Simulation summary

| Crystal | Space group | System | measured | Functional | Remark | Result |
|---|---|---|---|---|---|---|
| ZnGa2Se4 | P-42m | - | ZnGa2Se4 (phase not stated): band gap = 2.2 eV (298 K, approximate) | HISS | - | calculated band gap 2.65 eV |
| GaPtNb | F-43m | - | - | SCAN | doubtful | hole mass (harmonic mean over directions) 0.360 m_e |
| lead monotelluride | P6_3/mmc | - | PbTe (altaite, Fm-3m): density = 8.16 g/cm³ (293 K) | r2SCAN meta-GGA | - | lattice constant a 4.542 Å; lattice constant c 7.930 Å; density 7.847 g/cm³; mean distance to the nearest neighbour 3.288 Å |
| alpha-VBiPbO5 | - | -1% uniaxial strain along [001] | VBiPbO5 (P-1): a = 5.609, b = 7.111, c = 7.298 Å (298 K, X-ray and neutron diffraction, on the paper's own axes) | r2SCAN meta-GGA | - | lattice constant b 7.119 Å; lattice constant c 7.111 Å; density 7.023 g/cm³; mean distance to the nearest neighbour 1.896 Å; shortest distance from O to its first shell of neighbours 1.695 Å; longest distance from O to its first shell of neighbours 2.246 Å |
| Rb2Na2SeTe | P4mm | on the lattice of Cs2Na2SeTe | - | DFT (PBEsol) | - | calculated smallest direct gap 1.687 eV |
| LaCoAs | I41md | - | - | DFT (PBEsol) | - | magnetic moment 0.05 μB per atom |
| Sn2AuSb | R-3m | - | - | DFT (PBEsol) | - | resistivity times mean free path, ρλ (in the basal plane) 10.81 10⁻¹⁶ Ω m²; resistivity times mean free path, ρλ (along c) 9.820 10⁻¹⁶ Ω m²; Poisson's ratio (Hill average) 0.358; longitudinal speed of sound in a polycrystal 3.301 km/s; transverse speed of sound in a polycrystal 1.553 km/s; elastic Debye temperature 177.7 K |
| ottemannite (ditin trisulfide) | - | +1% uniaxial strain along [010] | - | PET-MAD-S 1.6 (machine-learned potential) | - | lowest optical phonon at the zone centre (negative if imaginary) 29.52 cm⁻¹ |
| Cu2PtNiSr4P4 | Imm2 | - | - | r2SCAN meta-GGA | - | highest zone-centre vibration of the computed cell 320.2 cm⁻¹; energy of mixing from Sr2NiCuP2 and Sr2PtCuP2 in the P-6m2 structure -6.434 meV/atom |
| SnSi3 | R3m | -0.8% biaxial strain in the (0001) plane | - | SevenNet-l3i5 (machine-learned potential) | - | energy relative to the unstrained cell 1.184 meV/atom; mean in-plane stress, positive in tension -0.993 GPa |
| SnNbAsO6 | P312 | - | - | r2SCAN meta-GGA | - | volume 11.8 Å³ per atom |
| PbBaI | R-3m | - | - | rev-vdW-DF2 | - | shear modulus (Hill average) 7.68 GPa; Young's modulus (Hill average) 20.01 GPa; elastic constant C11 32.49 GPa; elastic constant C12 16.50 GPa; elastic constant C13 11.68 GPa; elastic constant C33 17.68 GPa |
| InIr2Ti | I4/mmm | - | - | HISS | - | volume 15.3 Å³ per atom |
| TiNbCN | P-3m1 | - | - | optB88-vdW | - | volume 10.8 Å³ per atom |
| Cu4ZrIn | F-43m | - | - | PET-OMat-S (machine-learned potential) | - | lowest optical phonon at the zone centre (negative if imaginary) 93.25 cm⁻¹ |
| RbKZnSn | P21/m | +3.6% biaxial strain in the (001) plane | - | DFT (PBEsol) | - | volume 37.2 Å³ per atom |
| ScHf2N | P6_3/mmc | +2.4% uniaxial strain along [11-20], other dimensions held | - | PET-OMAD-S (machine-learned potential) | - | energy relative to the unstrained cell 6.573 meV/atom; uniaxial stress, positive in tension 4.972 GPa |
| SnZrBa2O6 | R-3 | - | - | rigid-ion Morse (force field) | doubtful | energy of mixing from BaSnO3 and BaZrO3 in the R-3c structure -0.746 meV/atom |
| CaMg2S3 | C2/m | - | - | r2SCAN meta-GGA | - | volume 19.4 Å³ per atom |
| caesium tin chloride | I4/mcm | on the lattice of CsSnBr3 | - | PBEsol0 | without LO-TO splitting | highest zone-center phonon 211 cm⁻¹ |
| Pd2CaGe2 | I4/mmm | - | electron–phonon coupling constant = 0.51 (by McMillan's formula, inverted McMillan formula from Tc and the Debye temperature) | DFT (PBEsol) | - | resistivity from phonons at 300 K (in the basal plane) 27.30 μΩ cm; resistivity from phonons at 300 K (along c) 18.55 μΩ cm; electron-phonon coupling constant λ 0.567; electrons' mean free path at 300 K 5.220 nm |
| ZnPdRhCa2 | Cm | - | - | SOGGA11 | - | density of states within about 0.4 eV of the Fermi level 0.444 states/eV per atom |
| Cu2B2S3Se | C2 | - | - | r2SCAN meta-GGA | - | hole mass (harmonic mean over directions) 0.510 m_e |
| CuV | P4/mmm | on the lattice of VPt | - | PET-OMat-S (machine-learned potential) | without LO-TO splitting | highest zone-center phonon 214 cm⁻¹ |
| PtBaTe | I4_1md | - | - | DFT (PBEsol) | - | lattice constant a 4.602 Å; lattice constant c 15.93 Å; density 9.058 g/cm³; mean distance to the nearest neighbour 2.930 Å; mean distance from Pt to its 3 nearest neighbours 2.656 Å |
| BiTaK2O6 | Fm-3m | - | - | r2SCAN meta-GGA | doubtful | hole mass (harmonic mean over directions) 1.425 m_e |
| AlHg2CuSe4 | I-42m | - | - | r2SCAN meta-GGA | without LO-TO splitting | highest zone-center phonon 335 cm⁻¹ |
| cubic perovskite rubidium trifluorozincate | - | - | refractive index = 1.508 (powder, at 589 nm, grain immersion) | HSE06+BSE | - | binding energy of the lowest direct exciton 1.051 eV; refractive index at 589 nm with excitons 1.595 |
| SnLa2CaC | P4/mmm | - | - | vdW-DF | - | volume 28.5 Å³ per atom |
| Cd2SnGeN4 | I-4 | - | - | r2SCAN meta-GGA | - | hole mass (harmonic mean over directions) 0.186 m_e |
| Sn3Al2Ba | P6/mmm | on the lattice of BaGa2Sn3 | - | DFT (PBEsol) | doubtful | density of states within about 0.2 eV of the Fermi level 0.488 states/eV per atom |
| SnRh3 | I4/mmm | - | - | SevenNet-l3i5 (machine-learned potential) | without LO-TO splitting | highest zone-center phonon 181 cm⁻¹ |